DFT results

We ran DFT (PBEsol) on the (001) surface plane of monoclinic FeO4Ta [P2_1/c, no. 14] (10.2 Å film) (remark: not the ground state) and found that its work function is 5.76 eV. When the (11-20) surface of Sr2Ag2AsPb [P-6m2] (7.1 Å film) is calculated with DFT (PBE), the work function is 3.69 eV. When the (100) surface plane of orthorhombic CCo2 [Pnnm, no. 58] (6.5 Å film) is calculated with r2SCAN meta-GGA (remark: doubtful), the work function is 4.46 eV. We ran DFT-LDA on the (0001) surface plane of C40 NbSi2 (4.4 Å film) and found that its work function is 4.55 eV. In experiments on NbSi2 (P6222), the work function is 4.19 eV (298 K). When a (001) film of TiC (about 11 Å thick, with Nb for the outermost Ti) is calculated with DFT (PBE), the work function is 3.48 eV. When the (100) surface plane of tetragonal Al6CuIrMo [I4mm, no. 107] (6.0 Å film) is calculated with DFT (PBE), the work function is 4.33 eV. When the (10-10) surface plane of hexagonal N3Ta2Zr [P-62m, no. 189] (9.2 Å film) is calculated with DFT (PBE), the work function is 4.78 eV. When Ta at the vanadium position in a sheet of SeTeV (8.33% Ta) is calculated with DFT-LDA (remark: doubtful), the work function is 5.11 eV. When the (100) surface of PdNi4 [C2/m] (10.8 Å film) is calculated with r2SCAN meta-GGA, the work function is 4.61 eV. We ran DFT (PBE) on the (111) surface of Co [Fm-3m] (12.2 Å film) and found that its work function is 4.98 eV. When Co (fcc, Fm-3m) is measured, the work function is 5 eV. We ran DFT (PBEsol) on the (100) surface plane of orthorhombic NbO4Ti [Cmmm, no. 65] (9.9 Å film) and found that its work function is 4.79 eV. When the (010) surface plane of monoclinic CNNbTi [C2/m, no. 12] (4.6 Å film) is calculated with DFT (PBEsol), the work function is 3.86 eV. We ran DFT (PBEsol) on the (100) surface of ZrTi5N6 [C2/m] (6.4 Å film) and found that its work function is 3.08 eV. When the (001) surface of In [I4/mmm] (4.6 Å film) is calculated with DFT (PBE), the work function is 3.85 eV. Measurements on In (I4/mmm) find a work function of 4.12 eV. When the (100) surface plane of tetragonal MoNTi [I-4m2, no. 119] (4.2 Å film) is calculated with DFT (PBE), the work function is 3.70 eV. We ran DFT (PBE) on the (110) surface plane of B11 CuTi (8.8 Å film) and found that its work function is 4.32 eV. When the (11-20) surface plane of trigonal FeTe2Zn [P-3m1, no. 164] (10.4 Å film) is calculated with DFT (PBEsol) (remark: doubtful), the work function is 4.48 eV. When a two-dimensional (2D) nanosheet of monoclinic Nb2PdS3Se3 [Cm, no. 8] (2 layers) is calculated with rev-vdW-DF2 (remark: doubtful), the work function is 5.61 eV. We ran DFT (PBE) on the (100) surface of Ag [C2/m] (7.3 Å film) and found that its work function is 4.21 eV. When Ag (Fm-3m) is measured, the work function is 4.2 eV ((100) face). When the (10-10) surface plane of hexagonal Pd2Si (5.6 Å film) is calculated with r2SCAN meta-GGA, the work function is 4.72 eV. Experiment gives Pd2Si (P-62m) a work function of 5.1 eV (approximate mid-value of reported values). We ran DFT (PBE) on a (10-11) film of Ti2O (about 11 Å thick) and found that its work function is 3.47 eV. When the (001) surface plane of pyrite-type Bi2Pt [Pa-3, no. 205] (13.4 Å film) is calculated with RPBE, the work function is 3.66 eV. When the (101) surface plane of tetragonal NiZr2 [I4/mcm, no. 140] (8.0 Å film) is calculated with DFT (PBE), the work function is 3.51 eV. When the (0001) surface of rhombohedral Sb [R-3m] (18.4 Å film) is calculated with DFT (PBEsol), the work function is 4.32 eV. As measured, Sb (rhombohedral, R-3m) has a work function of 4.6 eV. We ran DFT (PBEsol) on the (010) surface plane of β-P2W (11.1 Å film) and found that its work function is 4.94 eV. We ran DFT (PBE) on the (100) surface plane of Pt2Mo-type Ni2V [Immm, no. 71] (3.8 Å film) and found that its work function is 4.50 eV. We ran r2SCAN meta-GGA on the (010) surface plane of monoclinic Al5Cu3Rh2 [Cm, no. 8] (6.1 Å film) and found that its work function is 4.60 eV. We ran DFT (PBEsol) on the (11-20) surface of FePtSi4 [R-3m] (7.6 Å film) (remark: doubtful) and found that its work function is 4.86 eV. When the (10-10) surface plane of hexagonal HfSi [P6_3/mmc, no. 194] (6.5 Å film) is calculated with WC, the work function is 4.54 eV. When the (001) surface of orthorhombic TiNiSi [Pnma] (10.4 Å film) is calculated with DFT (PBEsol), the work function is 4.01 eV. When a (100)-cut slab of Hf2Pd (about 8 Å thick, with Hg for the outermost Pd) is calculated with r2SCAN+D3(BJ), the work function is 3.43 eV. When the (110) surface plane of tetragonal Pd5Ti3 [P4/mmm, no. 123] (7.0 Å film) is calculated with DFT (PBE), the work function is 4.39 eV.